Computed values

Task: estimate the hybrid DFT (HSE06) result for Cd3Hg2S5 (Imm2) (-0.75% biaxial strain in the (001) plane).
Answer: calculated smallest direct gap 1.293 eV, energy relative to the unstrained cell 0.532 meV/atom and mean in-plane stress, positive in tension -0.378 GPa

Q: What does r2SCAN0 give for chalcopyrite magnesium silicon arsenide (I4̄2d, No. 122) (-4.5% biaxial strain in the (100) plane)?
A: The calculated smallest direct gap is 2.324 eV and the median energy of the optical transitions is 5.847 eV.
Experimentally, unstrained MgSiAs2 (I-42d) has an optical gap of 1.83 eV (at an unstated temperature).

Task: estimate the hybrid DFT (HSE06) result for tetragonal yttrium niobate (+1% biaxial strain in the (001) plane).
Answer: calculated smallest direct gap 5.572 eV and median energy of the optical transitions 9.783 eV
Experimentally, unstrained YNbO4 (C2/c) has a band gap of 4.1 eV.

Task: estimate the DD-RSH-CAM result for PtSnSe3 (C2/m).
Answer: calculated smallest direct gap 1.716 eV